| Compound | Space group | System | Method | Remark | Result | lab value |
|---|---|---|---|---|---|---|
| AgCuAl | No. 160 | - | GGA-PBE | - | lattice constant a 2.865 Å; length of lattice vector c 19.28 Å; calculated density 7.212 g/cm^3; mean nearest-neighbour (NN) spacing 2.627 Å | - |
| CsCl-type TaW | - | - | r2SCAN meta-GGA | doubtful: it includes the strain energy of another functional's geometry | formation energy from the elements -0.1 eV per atom | - |
| HfSi | No. 221 | - | GGA-PBEsol | - | V/N 17 Å3/atom | HfSi (Pnma): volume = 16.97 Å³/atom (diffraction) |
| LaScAlN3 | P3m1 | - | r2SCAN meta-GGA | - | calculated density 5.629 g/cm^3; mean nearest-neighbour (NN) spacing 2.267 Å; lattice constant a 3.266 Å; length of lattice vector c 8.077 Å; average nearest-neighbor distance at the 6-coordinate La site 2.509 Å | - |
| CuNbO3 | No. 167 | -3% uniaxial strain along [11-20] | B3LYP | - | theoretical direct band gap 1.764 eV | unstrained CuNbO3 (C2/m): smallest direct gap = 2.09 eV (powder, diffuse reflectance) |
| LiBaPrTeO6 | No. 216 | - | HSE03 | doubtful | maximum site-projected spin moment 1.985 μ_B | - |
| Zr2HfSiO8 | No. 65 | - | SevenNet-l3i5 (machine-learned potential) | - | min. optical phonon freq. at Γ (imag. as negative) 94.99 cm-1 | - |
| Bi2Se | P-3m1 | +1% biaxial strain in the (0001) plane | rVV10 | doubtful | strain energy 1.409 meV atom⁻¹ | - |
| In4Ga3N6As | No. 160 | - | GGA-PBE | - | V/N 16 Å3/atom | - |
| CuInO2 | P4mm | at 8 GPa | HSE06 hybrid DFT | - | theoretical energy gap 0.0 eV | - |
| Ti2TaW3Al10 | No. 99 | - | PET-MAD-S 1.6 (machine-learned potential) | - | elastic modulus C11 160.1 GPa; elastic modulus C12 163.7 GPa; elastic modulus C13 82.65 GPa; elastic modulus C33 245.3 GPa; elastic modulus C44 89.10 GPa | - |
| ordered GeS1.25Te0.75 | No. 6 | on the lattice of Hf4S5Te3 | PBE+D3(BJ) | - | mean nearest-neighbour (NN) spacing 2.529 Å; mean first-shell distance ⟨R⟩ for the Ge site 2.506 Å | - |
| ScInAlN3 | No. 8 | Cm order with 29% unlike pairs | GGA-PBEsol | - | theoretical energy gap 1.7 eV | - |
| Mg2MoN2Br | No. 187 | on the lattice of Mg2MoN2Cl | GGA-PBEsol | - | theoretical energy gap 0.0 eV | - |
| Cd6SeSTe4 | No. 143 | +2.4% uniaxial strain along [1-100], other dimensions held | r2SCAN meta-GGA | - | theoretical direct band gap 0.783 eV | - |
| BiRuO3 | No. 161 | -3% uniaxial strain along [0001] | GGA-PBEsol | - | lattice constant a 5.778 Å; length of lattice vector c 12.04 Å; calculated density 10.25 g/cm^3; mean nearest-neighbour (NN) spacing 2.096 Å; min. O–1NN distance 2.031 Å; maximum distance from O to its first-shell neighbors 2.053 Å | - |
| Ba2CrOF6 | No. 9 | - | PBE+U | - | formation energy from the elements -3.5 eV per atom | - |
| Mo3Ag | No. 223 | - | EAM (force field) | - | K_0 249 GPa | - |
| alpha-PbO | P4/nmm | -1.5% biaxial strain in the (001) plane | HSE06@PBE | - | theoretical direct band gap 3.218 eV | unstrained PbO (P4/nmm): smallest direct gap = 2.84 eV (300 K, optical absorption) |
| Cs2Li2SiO4 | P-1 | - | GGA-PBE | - | maximum distance from O to its first-shell neighbors 1.690 Å | - |
| NaLiV2O6 | No. 15 | +1% biaxial strain in the (001) plane | GGA-PBEsol | - | lattice constant a 10.11 Å; unit-cell parameter b 10.14 Å; length of lattice vector c 5.762 Å; calculated density 2.765 g/cm^3; mean nearest-neighbour (NN) spacing 1.781 Å; min. V–1NN distance 1.651 Å | NaLiV2O6 (C2/c): a = 10.184, b = 9.067, c = 5.832 Å (X-ray diffraction, on the paper's own axes) |
| ordered Mg0.5Zn0.5Cl2 | - | 2D sheet | HSE06 hybrid DFT | - | VBM depth below vacuum 8.9 eV | - |
| HfZrSnS6 | No. 156 | - | HSE06@PBE | - | theoretical energy gap 1.7 eV | - |
| HgZnS2 | P63mc | +1.6% uniaxial strain along [11-20] | WC | without LO-TO splitting | highest optical phonon frequency at Γ 338 cm-1 | - |